Calculated properties

At the AM05 level, rhombohedral aluminum chloride [R-3c] shows a shear modulus (Hill average) of 32.66 GPa, a Young's modulus (Hill average) of 75.28 GPa, an elastic constant C11 of 67.08 GPa, an elastic constant C12 of 4.04 GPa and an elastic constant C13 of 24.55 GPa.
According to r2SCAN, rhombohedral ordered LiBr₀.₅Cl₀.₅ [R-3m] has a volume of 18 Å³ per atom.
According to PBEsol, ZrO2 [P42/nmc] (remark: without LO-TO splitting) has a highest zone-center phonon of 641 cm⁻¹. Measurements on it find a highest zone-centre phonon of 648 cm⁻¹ (tetragonal, powder, Raman spectroscopy).
According to PET-OMat-S (machine-learned potential), Ta3O7F [Cmmm] has a volume of 12 Å³ per atom.
According to PBE+D3(BJ), trigonal Hf₂VSnSe₈ [P-3m1] has a volume of 23 Å³ per atom.
According to r2SCAN, trigonal SrCd₂As₂ [P-3m1] has a calculated smallest direct gap of 0.673 eV.
According to WC, δ-TiH2 [Fm-3m] (-0.75% biaxial strain in the (110) plane) has a density of states within about 0.2 eV of the Fermi level of 0.556 states/eV per atom and a mean Fermi velocity of 1.934 10⁵ m/s.
According to PBE, tetragonal PbSiS₄ [I-4] has a hole mass (harmonic mean over directions) of 0.649 m_e.
According to PBEsol, hexagonal LiCaP [P-62m] (remark: doubtful) has a mean electronic relative permittivity of 8.458.
At the PBEsol level, ZrW3TiC5 [R3m] shows a volume of 11 Å³ per atom.
According to PBE, rhombohedral ordered Ba₂Hg₀.₅Cd₀.₅Sn [R-3m] has a lattice constant a of 6.003 Å, a lattice constant c of 29.41 Å, a density of 5.970 g/cm³ and a mean distance to the nearest neighbour of 3.665 Å.
According to GFN1-xTB (tight binding), rhombohedral ordered InP₀.₆As₀.₄ [R3m] (P = 6 GPa) has a volume of 25 Å³ per atom.
According to PBE, monoclinic YAl₃N₄ [C2/m] has an electron effective mass of 0.44 electron masses.
According to HSE06@PBE, rhombohedral ordered ZnSe₀.₅Te₀.₅ [R3m] has a calculated band gap of 1.4 eV. In the lab, ZnSe0.5Te0.5 (alloy, F-43m) shows a band gap of 2.12 eV.
At the MACE-MPA-0 (machine-learned potential) level, orthorhombic ordered HfSn₀.₅Ge₀.₅O₄ [Immm] (P = 10 GPa) (remark: without LO-TO splitting) shows a highest zone-center phonon of 809 cm⁻¹.
According to LDA, hexagonal K₆MnSe₄ [P6₃mc] (ISPIN = 1) (remark: doubtful: it includes the strain energy of another functional's geometry) has an energy relative to the ferromagnetic start of 2177 meV per Mn atom.